- AlLuN2 [P4/mmm, no. 123]: PET-OMat-S (machine-learned potential) ΔE_f -1.28 eV per atom
- MoAl2O6 [P-31m, no. 162]: PET-OMat-S (machine-learned potential) wavenumber of the lowest-lying optical phonon at the Brillouin zone centre (negative if imaginary) 254.0 1/cm
- ordered Sn0.5Si0.5O2 [P63mc, no. 186]: DFT-LDA (remark: doubtful: it includes the strain energy of another functional's geometry) ΔE_f -2.26 eV per atom
- Pd2PtTiSi4 [Pm, no. 6]: GGA-PBEsol near-Fermi-level density of states (DOS, window half-width ≈ 0.2 eV) 0.471 states/eV per atom
- CdAuP3 [C2/m], -1% biaxial strain in the (010) plane: GGA-PBEsol electronic DOS g(E_F) 0.220 states/eV per atom, strain-induced change in total energy 1.439 meV per atom, mean in-plane normal stress in the tension-positive convention -1.101 GPa
- ordered Ge0.25Si0.75 [P2/m, no. 10], -1% [100] uniaxial strain: GGA-PBE (remark: doubtful: the gap is so narrow that the bands may be inverted) electron effective mass m* 0.27 m_0
- FeCr5Se3Te3 [P3m1, no. 156], (0001) biaxial strain, ε = -1.5%: PET-OMat-S (machine-learned potential) average volume per atom 20.6 Å³ per atom
- TiPN3 [Amm2, no. 38]: AM05 Debye temperature (elastic) 653.6 K
- Ni2Co [Fm-3m, no. 225]: optB86b-vdW net magnetic moment μ 1.04 μB per atom
- CuZrSi2 [P4/nmm, no. 129], (001) biaxial strain, ε = -3%: GGA-PBE average volume per atom 15.2 Å³ per atom
- fluorite titania: optB88-vdW theoretical minimum direct band gap 1.727 eV; vs lab value: TiO2 (anatase, I41/amd): smallest direct gap 3.5 eV
- ordered SnS1.5Se0.5 [P3m1, no. 156], at 0.5 GPa: GGA-PBE theoretical VBM–CBM gap 0.60 eV
- Li7AgO4 [P-43m], on the lattice of NaLi7O4: GGA-PBE (remark: without LO-TO splitting) highest Γ-point phonon frequency 641 1/cm
- B2 TiZn: GGA-PBEsol bulk modulus B 126 GPa
- AlZr2C MAX phase, at 3 GPa: GGA-PBE lattice parameter a 3.297 Å, c-axis lattice parameter 14.48 Å, crystal density 5.395 g/cm^3, mean NN distance 2.471 Å, mean distance d_avg of the 3 nearest atoms from the Zr site 2.284 Å; vs lab value: AlZr2C (P63/mmc) at ambient pressure: a = 3.323, c = 14.57 Å (powder XRD), density 5.3 g/cm³ (theoretical density from lattice parameters)
- SiGe [Pmma], -3% biaxial strain in the (010) plane, other dimensions held: PET-OMAD-S (machine-learned potential) wavenumber of the lowest-lying optical phonon at the Brillouin zone centre (negative if imaginary) 80.01 1/cm
- CoMgO2 [Pmn21, no. 31], (010) biaxial strain, ε = +2%: LAK net magnetic moment μ 0.75 μB per atom
- alpha-quartz silicon dioxide [P3221, no. 154], +1.5% [1-100] uniaxial strain: PET-OMAD-S (machine-learned potential) strain-induced change in total energy 0.637 meV per atom, applied uniaxial stress (σ > 0 for tension) 1.066 GPa
- ordered Mg0.5Cd0.5HfO3 [Pmn21, no. 31]: GGA-PBEsol crystal density 8.379 g/cm^3, mean NN distance 2.082 Å, lattice parameter a 7.831 Å, b-axis lattice constant 5.564 Å, c-axis lattice parameter 5.365 Å, mean distance d_avg of the 6 nearest atoms from the Hf site 2.075 Å
- tetragonal Ruddlesden-Popper Sr3Hf2O7 [I4/mmm]: r²SCAN crystal density 6.934 g/cm^3, mean NN distance 2.184 Å, lattice parameter a 4.095 Å, c-axis lattice parameter 20.90 Å, mean distance d_avg of the 6 nearest atoms from the Hf site 2.055 Å
- ordered Cd0.25Zn0.75S0.5Te0.5 [P-4m2, no. 115], +1.6% biaxial (001) strain at constant perpendicular cell length: Stillinger-Weber (force field) strain-induced change in total energy 6.563 meV per atom, mean in-plane normal stress in the tension-positive convention 2.473 GPa
- SnI2 [R-3m]: PBE0 theoretical VBM–CBM gap 2.92 eV; vs lab value: SnI2 (C2/m): band gap 2.4 eV
- CuRu [P4/mmm, no. 123]: revPBE (remark: without LO-TO splitting) highest Γ-point phonon frequency 234 1/cm
- K3Cl2Br [I4/mmm, no. 139], +3% [110] uniaxial strain: PET-OMAD-S (machine-learned potential) average volume per atom 32.8 Å³ per atom